DFT results

[MACE-MPA-0 (machine-learned potential)] Zn2VO4 (Fd-3m): Poisson's ratio (Hill) = 0.366, polycrystalline longitudinal sound velocity = 6.376 km s⁻¹, transverse acoustic velocity v_T in polycrystalline form = 2.931 km s⁻¹, θ_D from elastic constants = 441.4 K
[r²SCAN] MAX-phase Ti2GaC, Li_Ga center, 1 in every 8 substituted: substitution energy E_sub = 2.01 eV
[LAK] Sr3VPO8 (R3m, no. 160) (remark: doubtful): electron effective mass m* = 5.95 m₀
[mBEEF] MgYSc4Se8 (R3m, no. 160), neutral Mg_Se center (next to 1 Mg and 3 Sc), 28-atom host supercell: DOS within ~0.4 eV of E_F = 0.617 states/eV per atom
[r²SCAN] ordered Cd0.25Zn0.75S0.75Te0.25 (R3m, no. 160), neutral Zn_i center, 32-atom host supercell: theoretical maximum gap around the Fermi energy = 2.036 eV, theoretical E_LUMO − E_HOMO = 2.036 eV
[N12] (010)-oriented ScPb2BiO6 surface (P21/c, no. 14), 8.8 Å thick (remark: doubtful: it includes the strain energy of another functional's geometry): surface energy γ = 0.79 J/m^2
[r²SCAN] KTiS2 (R3m, no. 160), neutral V_S center (site 2 of 2), 28-atom host supercell: DOS within ~0.4 eV of E_F = 0.590 states/eV per atom
[GGA-PBEsol] NiAuIn4 (P4/mmm, no. 123), neutral V_In center, 24-atom host supercell: DOS within ~0.4 eV of E_F = 0.412 states/eV per atom
[HSE] Ni7Sn (Fm-3m, no. 225): maximum local spin moment = 1.168 μ_B
[r²SCAN] Ge7SbSi16 (C2/m, no. 12), closely spaced impurity pair: pairwise interaction energy ΔE_int (positive = repulsive) = 0.229 eV
[r²SCAN] BaMg2As2O8 (R-3, no. 148), neutral Xe_i center, 52-atom supercell, referenced to the pure elements: energy of formation = 6.14 eV
[MACE-MPA-0 (machine-learned potential)] scheelite-type SrZnF4: atomic volume = 15.3 Å³/atom; vs experiment: volume 14.42 Å³/atom (diffraction)
[BLYP] cadmium(II) oxide (CdO) (Pm-3n, no. 223): enthalpy of formation = -1.14 eV per atom; vs experiment: CdO (monteponite, Fm-3m): formation enthalpy -258.2 kJ/mol
[GGA-PBEsol] PdCu4 (C2/m, no. 12), Ni_Pd center, 1 in every 6 substituted: DOS within ~0.4 eV of E_F = 0.356 states/eV per atom
[r2SCAN+rVV10] Ba3NbCr2O9 (P-3m1, no. 164): DOS within ~0.4 eV of E_F = 0.398 states/eV per atom, maximum local spin moment = 2.145 μ_B
[HSE] (001)-oriented CsAuTe surface (Pmma, no. 51), 7.3 Å thick: theoretical electronic band gap = 1.94 eV
[HISS] (010)-oriented MnFe2Ga surface (Immm, no. 71), 6.0 Å thick: DOS within ~0.2 eV of E_F = 0.281 states/eV per atom, degree of spin polarisation around E_F = -0.50 %, maximum local spin moment = 4.191 μ_B
[MACE-MPA-0 (machine-learned potential)] (100)-oriented Fe4Co3 surface (I4/mmm, no. 139), 7.0 Å thick: surface energy γ = 2.67 J/m^2
[PET-OMat-S (machine-learned potential)] Mg2Pd3Si (R-3m, no. 166), Ge_Si center, 1 in every 4 substituted: substitution energy E_sub = 0.38 eV
[r2SCAN+D3(BJ)-ATM] double perovskite Sr2InSbO6, neutral V_In center, 40-atom host supercell: cell spin magnetic moment = 3 μ_B, maximum local spin moment = 0.492 μ_B
[r²SCAN] Ga5AlN5P (Cm, no. 8), neutral P_N center (site 5 of 5), 36-atom supercell, referenced to the pure elements: energy of formation = 2.32 eV
[OFR2] Sc2RuNi (Fm-3m, no. 225) (remark: doubtful: it includes the strain energy of another functional's geometry): enthalpy of formation = -0.56 eV per atom
[HSE] Pb2SnSeTe2 (P3m1, no. 156) (remark: doubtful): electron effective mass m* = 0.14 m₀
[SevenNet-l3i5 (machine-learned potential)] ZrCr5MoP4 (Amm2): atomic volume = 13.0 Å³/atom
[r2SCAN+rVV10] NaAl11N12 (R3, no. 146), distant dopant pair (remark: doubtful: it includes the strain energy of another functional's geometry): pairwise interaction energy ΔE_int (positive = repulsive) = -1.336 eV
[GGA-PBEsol] Li2SiTeO6 (R3), neutral Li vacancy (6-fold site), 70-atom cell: cell spin magnetic moment = 1 μ_B, maximum local spin moment = 0.071 μ_B
[GGA-PBEsol] arsenic(V) sulfide (As2S5) (Fdd2, no. 43): enthalpy of formation = -0.07 eV per atom; vs experiment: As2S5 (amorphous): formation enthalpy -146 kJ/mol (298.15 K)
[GGA-PBEsol] In4Ga3As2Sb5 (P1, no. 1), neutral Ga_As center (next to 1 Ga and 5 In), 28-atom host supercell: average outward relaxation of the first-neighbor shell around the defect = 0.070 Å, largest displacement of a host atom = 0.200 Å
[r²SCAN] (0001)-oriented Ba3CrN3 surface (P63/m, no. 176), 5.4 Å thick: EA = 1.64 eV
[AM05] (11-20)-oriented Y3C2 surface (R-3m, no. 166), 9.0 Å thick: DOS within ~0.2 eV of E_F = 0.405 states/eV per atom
[B1WC] ordered Cd0.8Zn0.2Se0.8S0.2 (P1, no. 1) (remark: doubtful: it includes the strain energy of another functional's geometry): mixing energy relative to Cd4ZnS5 and Cd4ZnSe5 in the I-4 structure = 1.995 meV/atom
[r²SCAN] Bi3NbO7 (C2221, no. 20), neutral V_Nb center, 44-atom supercell, referenced to the pure elements (remark: doubtful): energy of formation = 13.21 eV